LDA gives the (110) surface of MgPb (P4/mmm) (10.4 Å film) a surface energy of 0.55 J/m². PBE+rVV10L gives NbP (I4<sub>1</sub>md) a calculated band gap of 0.00 eV. When NbP (I41md) is measured, the band gap is 0 eV (non-centrosymmetric tetragonal, metallic, no gap). BLYP gives ordered Zr<sub>0.25</sub>Ti<sub>0.75</sub>N (Pm-3m) a density of states within about 0.4 eV of the Fermi level of 0.443 states/eV per atom. vdW-DF gives the (100) Al<sub>5</sub>N<sub>3</sub>As<sub>2</sub> surface (I-4m2) (film thickness 3.5 Å) an ionization energy of 3.75 eV. LDA predicts that a sheet of InGaS2 (R3m) (4 layers) has a calculated smallest direct gap of 0.887 eV. GGA-PBE predicts that the (111) PtRu<sub>3</sub> surface (Pm-3m) (film thickness 8.8 Å) has a work function of 5.26 eV. GGA-PBE predicts that zinc-blende SiGe (F-43m) has a highest zone-centre vibration of the computed cell of 402.2 cm⁻¹. WC predicts that a substitutional S impurity at the Te site (5-fold site) in a sheet of LaTe<sub>3</sub> (1 of 24 replaced) has a work function of 5.32 eV.